LiCd2InTe4 [I-42m], Mg substituting for In, 1 in 4 | DFT-r2SCAN | calculated largest eigenvalue gap in the neighborhood of the Fermi level 1.661 eV | calculated energy gap between occupied and unoccupied states 0.000 eV
Mg3HgTe4 [P-43m], In substituting for Hg, 1 in 4 | DFT-HSE06 | calculated largest eigenvalue gap in the neighborhood of the Fermi level 1.426 eV | max. atomic spin moment ms 0.152 Bohr magnetons
NaMnGe2O6 [C2/c] | HISS | calculated largest eigenvalue gap in the neighborhood of the Fermi level 3.847 eV | calculated energy gap between occupied and unoccupied states 3.847 eV | max. atomic spin moment ms 3.511 Bohr magnetons [experimental value: ordered moment = 1.92 μB (for Mn, 3 K, neutron powder diffraction)]
SrV3O7 [Pmmn], substitutional Fe impurity at the vanadium site (10-fold site), 8.33% Fe doping | r2SCANh | calculated largest eigenvalue gap in the neighborhood of the Fermi level 1.305 eV | calculated energy gap between occupied and unoccupied states 1.305 eV | total spin moment ms of the cell 15 Bohr magnetons | max. atomic spin moment ms 3.973 Bohr magnetons
La2Hf3O9 [I23], substitutional In impurity at the Hf site, 1 out of 6 | RS-DDH (remark: doubtful) | calculated largest eigenvalue gap in the neighborhood of the Fermi level 2.548 eV
NiSe2O5 [C2/c] | DFT-HSE06 | calculated largest eigenvalue gap in the neighborhood of the Fermi level 4.607 eV | calculated energy gap between occupied and unoccupied states 4.607 eV | max. atomic spin moment ms 1.774 Bohr magnetons
KV3O8 [P2_1/m], substitutional Li impurity at the K site, 1 out of 4 | vdW-DF-C09 | calculated largest eigenvalue gap in the neighborhood of the Fermi level 2.008 eV | calculated energy gap between occupied and unoccupied states 2.008 eV [experimental value: undoped KV3O8 (P21/m): band gap = 1.91 eV (powder, diffuse reflectance)]
Hf2Sn2Ge4SO15 [Cm], far pair | HSE12+SOC | calculated largest eigenvalue gap in the neighborhood of the Fermi level 2.667 eV | calculated energy gap between occupied and unoccupied states 2.667 eV
MgCd5Se2Te4 [P3m1] | rev-vdW-DF2 | calculated largest eigenvalue gap in the neighborhood of the Fermi level 0.336 eV | calculated energy gap between occupied and unoccupied states 0.336 eV
SrSn5Te6 [C2/m] | DFT-HSE06 | calculated largest eigenvalue gap in the neighborhood of the Fermi level 0.743 eV | calculated energy gap between occupied and unoccupied states 0.743 eV
In3AlSb4 [Pm] | DFT-HSE06 | calculated largest eigenvalue gap in the neighborhood of the Fermi level 0.652 eV | calculated energy gap between occupied and unoccupied states 0.652 eV
Bi2Si3O9 [P6_3/m], substitutional Nb impurity at the Bi site, 1 out of 4 | DFT-PBEsol | calculated largest eigenvalue gap in the neighborhood of the Fermi level 2.535 eV | calculated energy gap between occupied and unoccupied states 0.000 eV
Rb3Mn2Br7 [I4/mmm], neutral Br vacancy (site 1 of 3), 24-atom cell | mTASK (remark: not the ground state) | calculated largest eigenvalue gap in the neighborhood of the Fermi level 2.583 eV | calculated energy gap between occupied and unoccupied states 0.000 eV
polar orthorhombic HfO2 [Pca2_1], substitutional Br impurity at the O site (3-fold site), 1 out of 16 | evGW@r2SCAN | calculated largest eigenvalue gap in the neighborhood of the Fermi level 3.715 eV | calculated energy gap between occupied and unoccupied states 1.584 eV [experimental value: undoped HfO2 (monoclinic, P21/c): band gap = 5.8 eV]
alpha-GeSe, substitutional Be impurity at the Ge site, 1 out of 16 | DFT-HSE06 | calculated largest eigenvalue gap in the neighborhood of the Fermi level 1.496 eV | calculated energy gap between occupied and unoccupied states 1.496 eV [experimental value: undoped GeSe (Pnma): band gap = 1.2 eV (optical)]
Sn2InSbTe5 [P21], Hg substituting for Sb, 1 in 4 | DFT-HSE06 | calculated largest eigenvalue gap in the neighborhood of the Fermi level 0.856 eV | calculated energy gap between occupied and unoccupied states 0.000 eV
MgZnGa2Al2O8 [Imm2] | DFT-HSE06 | calculated largest eigenvalue gap in the neighborhood of the Fermi level 5.425 eV | calculated energy gap between occupied and unoccupied states 5.425 eV
chalcopyrite CuInSe2, substitutional As impurity at the In site, 25% As doping | DFT-HSE06 | calculated largest eigenvalue gap in the neighborhood of the Fermi level 0.776 eV | calculated energy gap between occupied and unoccupied states 0.776 eV [experimental value: undoped CuInSe2 (chalcopyrite, I-42d): band gap = 1.04 eV (300 K)]
BeCdGe2As4 [I-4], substitutional In impurity at the Cd site, 1 out of 5 | DFT-PBEsol | calculated largest eigenvalue gap in the neighborhood of the Fermi level 0.281 eV | calculated energy gap between occupied and unoccupied states 0.000 eV
Pb3SSeTe [P3m1] | DFT-HSE06 | calculated largest eigenvalue gap in the neighborhood of the Fermi level 0.959 eV | calculated energy gap between occupied and unoccupied states 0.959 eV
Nb2WMo2S10, substitutional Re impurity at the Mo site (site 2 of 2) in a sheet, 1 out of 4 | DFT-r2SCAN | calculated largest eigenvalue gap in the neighborhood of the Fermi level 1.151 eV | calculated energy gap between occupied and unoccupied states 0.000 eV
W3Se2Te4 [P-6m2] | rVV10 | calculated largest eigenvalue gap in the neighborhood of the Fermi level 0.395 eV | calculated energy gap between occupied and unoccupied states 0.395 eV
RbBrCl2 [R-3m] | DFT-HSE06 | calculated largest eigenvalue gap in the neighborhood of the Fermi level 3.624 eV | calculated energy gap between occupied and unoccupied states 3.624 eV
CsMg3CdAs3 [Pmm2], neutral As-on-Mg antisite (site 1 of 3), 32 atoms per supercell | MS-B86bl | calculated largest eigenvalue gap in the neighborhood of the Fermi level 0.249 eV | calculated energy gap between occupied and unoccupied states 0.025 eV
ilmenite-type CuVO3 [R-3], substitutional Rh impurity at the vanadium site, 1 out of 8 | TASK | calculated largest eigenvalue gap in the neighborhood of the Fermi level 0.659 eV | calculated energy gap between occupied and unoccupied states 0.000 eV
scheelite-type BaWO4 [I4_1/a], substitutional Pb impurity at the W site, 25% Pb doping | DFT-r2SCAN | calculated largest eigenvalue gap in the neighborhood of the Fermi level 1.990 eV | calculated energy gap between occupied and unoccupied states 0.198 eV
SiGe [P1], Ga substituting for Si (site 6 of 7), 1 in 14 | DFT-PBEsol | calculated largest eigenvalue gap in the neighborhood of the Fermi level 0.259 eV | calculated energy gap between occupied and unoccupied states 0.000 eV [experimental value: Si0.5Ge0.5 (alloy, amorphous): optical gap = 1.43 eV (film, hydrogenated a-Si,Ge:H, about 50 at.% Ge, magnetron sputtered, Tauc plot)]
Cd4GeSiO8 [P2/m], neutral O vacancy (next to 1 Si), 28-atom cell | GW (G₀W₀@r2SCAN) (remark: doubtful) | calculated largest eigenvalue gap in the neighborhood of the Fermi level 0.755 eV
TiGeTe4, ultrathin sheet | r2SCAN+D3(BJ) | calculated largest eigenvalue gap in the neighborhood of the Fermi level 0.687 eV | calculated energy gap between occupied and unoccupied states 0.687 eV
AlNbO4 [F-43m], neutral Al-on-Nb antisite, 24-atom cell | DFT-r2SCAN | calculated largest eigenvalue gap in the neighborhood of the Fermi level 4.704 eV | calculated energy gap between occupied and unoccupied states 0.000 eV
stannite Cu2CdGeTe4, substitutional Au impurity at the Cu site, 10% Au doping | DFT-HSE06 | calculated largest eigenvalue gap in the neighborhood of the Fermi level 0.682 eV | calculated energy gap between occupied and unoccupied states 0.682 eV
antifluorite Ca2Sn, substitutional Si impurity at the Sn site, 1 out of 8 | r2SCAN0 | calculated largest eigenvalue gap in the neighborhood of the Fermi level 1.721 eV | calculated energy gap between occupied and unoccupied states 1.721 eV [experimental value: undoped Ca2Sn (Pnma): band gap = 0.9 eV (298 K)]